| Crystal | Space group | Case | Method | Mean atomic volume [Å³/atom] | expt. |
|---|---|---|---|---|---|
| Sc₃RuGa₃Ge₂ | P-62m | - | r2SCAN | 17 | - |
| ZrS2 | R-3m | +1% biaxial strain in the (0001) plane | LDA | 22 | - |
| Al5Ga | C2 | - | PET-OMAD-S (machine-learned potential) | 23 | - |
| 1T-palladium disulfide | - | - | rVV10 | 18 | PdS2 (Pbca): volume = 18.99 Å³/atom (diffraction) |
| PtCoO2 | R-3m | - | PBEsol | 10 | - |
| Cd₂Zn₄SeS₅ | P1 | under uniaxial strain of +2% in the [001] direction | SevenNet-l3i5+D3(BJ) (machine-learned potential) | 22 | - |
| orthorhombic tridymite (silica) | C222₁ | - | PBEsol | 15 | volume = 15.08 Å³/atom (diffraction) |
| SrHfIrAl | F-43m | - | r2SCAN | 19 | - |
| SiGe | Pmma | +3% biaxial strain in the (010) plane | GFN1-xTB (tight binding) | 24 | - |
| WGe₅C₆ | C222 | under 12 GPa pressure | HSEsol | 11 | - |
| PbTi2O5 | Pmmn | - | r2SCAN | 14 | - |
| LaAgMgGa4 | P4/mmm | - | LDA | 20 | - |
| Na2YAgI6 | R3 | - | HSE06 | 40 | - |
| RhCd | P213 | - | HSE06 | 17 | - |
| germanium selenide (GeSe) | R-3m | - | vdW-DF3-opt2 | 24 | GeSe (Pnma): volume = 22.57 Å³/atom (diffraction) |
| Y₄Ge₂N | I4/mmm | - | PET-OMAD-S (machine-learned potential) | 22 | - |